DFT results

According to PBE, In2CdSe2Te2 [C2] (+1.5% axial strain in the [100] direction) has a volume of 33.8 Å³/atom.
At the LDA level, antifluorite magnesium stannide shows a volume of 25.1 Å³/atom. Experiment gives it a volume of 25.73 Å³/atom (diffraction).
At the rigid-ion Morse (force field) level, TiSi2O6 [C2] (-0.75% (001) biaxial strain) shows a volume of 14.2 Å³/atom.
According to LDA, Sn3SSe2 [P-3m1] has a volume of 24.8 Å³/atom.
According to GFN1-xTB (tight binding), Al5P2As2Sb [R3m] has a volume of 22.1 Å³/atom.
At the revPBE level, strontium titanate [P63/mmc] shows a volume of 12.9 Å³/atom. Experiment gives SrTiO3 (Pm-3m) a volume of 11.85 Å³/atom (diffraction).
At the AM05 level, Cd3B2Si3C2 [P-6m2] shows a volume of 14.2 Å³/atom.
At the PET-MAD-S 1.6 (machine-learned potential) level, Al7P2As5 [R3m] (+0.5% (0001) biaxial strain) shows a volume of 22.4 Å³/atom.
According to PBE, W6Ta [Fmmm] (-2% (010) biaxial strain) has a volume of 16.0 Å³/atom.
At the r²SCAN level, OsZnSrO4 [I4mm] shows a volume of 12.9 Å³/atom.
According to r²SCAN, AlInO3 [P63/mmc] has a volume of 10.9 Å³/atom.
According to PBE, CsCl-type TiCu has a volume of 14.6 Å³/atom. When TiCu (P4/mmm) is measured, the volume is 14.08 Å³/atom (diffraction).